Calculated properties

formula	symmetry	system	method	result	experiment
CrTi2O5	P-1, No. 2	-	r2SCAN+U	V/N 10.6 Å³/atom	CrTi2O5 (C2/c): volume 10.37 Å³/atom (diffraction)
HfTiP	P-62m, No. 189	(0001) surface, Hf3P termination above Ti3P2 and, on the other side, Ti3P2 termination above Hf3P	r2SCAN meta-GGA	mean E_surf 2.21 J/m2; average isotropic surface stress (positive = tensile) 2.7 N/m	-
Y2RhB10	Pbam, No. 55	(041) surface, 3 B termination above 2 B	r2SCAN meta-GGA	surface energy per unit area 1.78 J/m2	-
Ge-III	-	-	r2SCAN meta-GGA	enthalpy of formation 0.18 eV/atom	-